Sr4CaO5(110) slab in I4/m, no. 87, 16.9-Å-thick slab
functional: r²SCAN+D4
electron affinity χ: 0.81 eV

InGa5PAs5 in P2, no. 3, O_As (site 3 of 3), 1 out of 10
functional: r2SCAN
ΔE_sub: -0.42 eV

pyrite-type lead dioxide(110) slab in Pa-3, no. 205, 5.7-Å-thick slab
functional: HSE12s
calculated energy band gap: 1.08 eV
experiment: bulk PbO2 (β, P42/mnm): optical gap = 1.7 eV

Li2TeS3(010) slab in P2_1/c, no. 14, 17.0-Å-thick slab
functional: HSE06
electron affinity χ: 5.50 eV

Cs2AgCuBr6 in I4/mmm, no. 139
functional: SCAN+rVV10
remark: doubtful: it includes the strain energy of another functional's geometry
formation energy from the elements: -1.26 eV atom⁻¹

InGa2AlO6 in C2/c, (100) surface, 9.3 Å film
functional: r²SCAN+rVV10
calculated Eg (direct): 3.144 eV

BiAlTe3 in P21/m, (010) surface, 12.4 Å film
functional: r2SCAN
ionization potential: 5.40 eV

PtSbSe in P3m1, no. 156
functional: PBEsol
remark: without LO-TO splitting
highest phonon wavenumber at q = 0 (without LO–TO splitting): 179 cm⁻¹

kesterite copper zinc germanium sulfide in I-4, no. 82, Ir_Ge, 1 out of 4
functional: r²SCAN+D3(BJ)
remark: doubtful
net spin magnetic moment per cell: 1 Bohr magnetons
largest single-site spin moment (m_max): 0.465 Bohr magnetons

Bi5SbSe3Te6 in Cm, no. 8
functional: r²SCAN+D4
hole eff. mass (directional harmonic avg.): 0.252 m_e

gupeiite (triiron silicide)
functional: mBEEF
density of states within about 0.4 eV of the Fermi energy: 0.790 states/eV per atom
degree of spin polarisation around EF: -33.04 %
largest single-site spin moment (m_max): 2.550 Bohr magnetons
experiment: ordered moment = 2.4 μB (for Fe)

AgInTe2 (silver indium telluride) in P-4m2, no. 115, V_Te^×, supercell of 32 atoms
functional: PBEsol
calculated maximum bandgap in the neighbourhood of the Fermi energy: 0.203 eV
calculated electronic gap between occupied and empty levels: 0.203 eV
experiment: undoped AgInTe2 (I-42d): band gap = 0.96 eV

Ca4GeSe5 in I4, no. 79, F_i^×, supercell of 30 atoms
functional: LDA
net spin magnetic moment per cell: 0.907 Bohr magnetons
largest single-site spin moment (m_max): 0.139 Bohr magnetons

Al3BP3As in Pmm2, no. 25, Sn_P (next to 2 Al and 2 B), 1 out of 12
functional: HISS
calculated maximum bandgap in the neighbourhood of the Fermi energy: 0.745 eV
calculated electronic gap between occupied and empty levels: 0.745 eV
net spin magnetic moment per cell: 1 Bohr magnetons
largest single-site spin moment (m_max): 0.140 Bohr magnetons

scheelite zirconium germanate(101) slab, 4.4-Å-thick slab
functional: LDA
electron affinity χ: 4.02 eV

Na2TiTeO6(11-20) slab in R-3, no. 148, 10.8-Å-thick slab
functional: r²SCAN+D3(BJ)-ATM
surface energy γ: 1.34 J/m²

AuGaS2(010) slab in Cc, no. 9, 12.6-Å-thick slab
functional: r2SCAN
calculated energy band gap: 2.00 eV

LaAgF4(101) slab in P4/mmm, no. 123, 9.9-Å-thick slab
functional: HISS
calculated Eg (direct): 5.754 eV

Pt7AlGe2(100) slab in I4/mmm, no. 139, 7.9-Å-thick slab
functional: HSE06
WF: 5.14 eV

AgCu5Zn4(101) slab in P4/mmm, no. 123, 5.7-Å-thick slab
functional: HSE06
remark: doubtful: it includes the strain energy of another functional's geometry
surface energy γ: 1.29 J/m²

TiMoSe4 in C2/m, no. 12, 2D sheet, 2-layer stack
functional: rVV10
cleaving energy: 0.48 J/m²

SrPd2Al in R-3m, (10-10) surface, 10.0 Å film
functional: PBEsol
WF: 3.42 eV

YScCu2Ga2(11-20) slab in P-3m1, no. 164, 4.2-Å-thick slab
functional: r2SCAN
density of states within about 0.2 eV of the Fermi energy: 0.885 states/eV per atom

GaO (gallium monoxide) in Immm, no. 71, (010) surface, 9.9-Å-thick slab
functional: HISS
remark: doubtful: it includes the strain energy of another functional's geometry
surface energy γ: 0.56 J/m²

zircon-type EuCrO4(110) slab, 5.2-Å-thick slab
functional: PBEsol
net spin moment: 1.17 μ_B/atom

AuAl in P4/nmm, no. 129, C_i^×, supercell of 32 atoms
functional: r²SCAN+SOC
density of states within about 0.4 eV of the Fermi energy: 0.216 states/eV per atom

LiO3 (lithium ozonide) in Imm2, no. 44, (100) surface, 8.2-Å-thick slab
functional: r2SCAN
surface energy γ: 0.38 J/m²

In6P2As3Sb in C2, Se substituting for P (site 1 of 2), 1 in 6
functional: r2SCAN
remark: doubtful
ΔE_sub: -0.16 eV

La2Ni2GeSi(11-20) slab in P-6m2, no. 187, 4.1-Å-thick slab
functional: r2SCAN
surface energy γ: 1.34 J/m²

AgCu2 in P3_112, no. 151
functional: MACE-MPA-0 (machine-learned potential)
stiffness matrix element C44: 31.98 GPa
Poisson's ratio (Voigt–Reuss–Hill average): 0.367
longitudinal acoustic velocity (polycrystalline average): 4.118 km/s
polycrystalline transverse sound velocity: 1.889 km/s
Debye temperature from elastic wave velocities: 262.1 K

Ca2Zn3 in Immm, no. 71
functional: BLYP
calculated energy band gap: 0.00 eV

TaTi5WCo5 in Imm2, no. 44
functional: PBEsol
mass density: 9.316 g/cc
mean nearest-neighbor separation: 2.534 angstrom
unit cell dimension a: 4.234 angstrom
cell length b: 12.60 angstrom
unit cell dimension c: 6.006 angstrom
mean bond length at the Ti site for 14-fold coordination: 2.756 angstrom